Calculated properties

B27-TiB, under biaxial strain of -1.2% in the (010) plane
functional: hybrid DFT (HSE06)
volume per atom: 10 A^3/atom
observed: unstrained TiB (Pnma): volume 10.67 Å³/atom (diffraction)

Ba3 Ni1 O4 (R$\bar{3}$c), under biaxial strain of +1% in the (0001) plane
functional: PET-OMat-S (machine-learned potential)
volume per atom: 19 A^3/atom

Na2 S3 Sb2 Se1 (R$\bar{3}$m)
functional: PET-OMAD-S (machine-learned potential)
volume per atom: 23 A^3/atom

Ca1 O3 Se1 (P2$_{1}$/c), under biaxial strain of +1.5% in the (010) plane
functional: MACE-MPA-0 (machine-learned potential)
volume per atom: 15 A^3/atom

Au5 Pu1 (P6/mmm)
functional: DFT-LDA
volume per atom: 20 A^3/atom

NaSrTiBiO6 (F-43m)
functional: DFT (PBEsol)
volume per atom: 13 A^3/atom

Ge1 Ni3 Si1 Ti1 (P$\bar{6}$m2), 4 GPa
functional: DFT (r2SCAN)
volume per atom: 12 A^3/atom

Y2C electride (R-3m), +0.75% biaxial strain in the (10-10) plane
functional: BEEF-vdW
volume per atom: 23 A^3/atom
observed: unstrained Y2C (R-3m): volume 22.71 Å³/atom (diffraction)

Ag3 Y4 Zn1 (P4/mmm), under biaxial strain of -2% in the (001) plane
functional: DFT (r2SCAN)
volume per atom: 23 A^3/atom

Al1 Ge1 Ta1 (Cmcm)
functional: rMS-RPBEl
volume per atom: 16 A^3/atom

ScTiHf2Pd12 (I4/mmm), -1% uniaxial strain along [100]
functional: SevenNet-0 (machine-learned potential)
volume per atom: 16 A^3/atom

Ag1 Cu1 S4 Sb2 (Pmn2$_{1}$)
functional: MACE-MPA-0 (machine-learned potential)
volume per atom: 23 A^3/atom

Zn3STe2 (C222), -2.25% biaxial strain in the (001) plane
functional: Stillinger-Weber (force field)
remark: doubtful: it relaxed to a cell whose proportions differ from the given one's by over 8%
volume per atom: 24 A^3/atom

Fe1 Ni3 S4 (I$\bar{4}$2m)
functional: DFT (r2SCAN)
volume per atom: 15 A^3/atom

Ce2CN2O2 (P-3m1)
functional: PET-OMat-S (machine-learned potential)
volume per atom: 16 A^3/atom

Ag1 Au1 Ca4 O6 (Cmcm), 20 GPa
functional: DFT (r2SCAN)
volume per atom: 12 A^3/atom

Os4 Rh5 (I4/mmm)
functional: PET-OMat-S (machine-learned potential)
volume per atom: 14 A^3/atom

Co5 Ir2 (R$\bar{3}$m), under biaxial strain of +0.75% in the (0001) plane
functional: DFT (PBEsol)
volume per atom: 12 A^3/atom

Cs3 F1 H2 (Immm)
functional: PET-MAD-S 1.6 (machine-learned potential)
volume per atom: 30 A^3/atom

Ag5 Al4 (Immm), under biaxial strain of +1.2% in the (010) plane
functional: PET-OMAD-S (machine-learned potential)
volume per atom: 16 A^3/atom

As2 Cu1 Ir1 La2 O2 (P$\bar{4}$m2), under biaxial strain of -4.5% in the (001) plane
functional: MACE-MPA-0 (machine-learned potential)
volume per atom: 18 A^3/atom

Bi8 Te3 (R$\bar{3}$m)
functional: r2SCAN+D3(BJ)
volume per atom: 35 A^3/atom

Cd1 Cu2 Hf1 Se2 Te2 (Fmm2)
functional: DFT (r2SCAN)
volume per atom: 27 A^3/atom

Pb1 Se5 Sr4 (I4/mmm)
functional: DFT (PBEsol)
volume per atom: 30 A^3/atom